Simulation summary

1. monoclinic O2Zr(010), 5.2 Å film: HSE06@PBE calculated band gap 3.69 eV; vs measured: bulk O2Zr (P21/c): band gap = 5.5 eV
2. ordered PbS0.5Se0.5(11-20) (space group R-3m, No. 166), 8.6 Å film: DFT-PBE mean distance to the nearest neighbour 2.786 Å, distance between the film's outermost nuclei 6.493 Å, shortest distance between two atoms 2.747 Å